Experiment gives TiPt (Pm-3m) a volume of 16.26 Å³/atom (diffraction). TiPt (P2_1/m) was studied in GGA-PBEsol, where its cell volume per atom equals 15.1 Å3/atom.

Tl2SnPbSe3 (Cm) was studied in r2SCAN meta-GGA, where its cell volume per atom equals 30.9 Å3/atom.

Cr7Al2 (P-3m1) was studied in HSE03, where its cell volume per atom equals 11.8 Å3/atom.

Ag4PbSiS6 (Cm) was studied in r2SCAN meta-GGA, where its cell volume per atom equals 23.4 Å3/atom.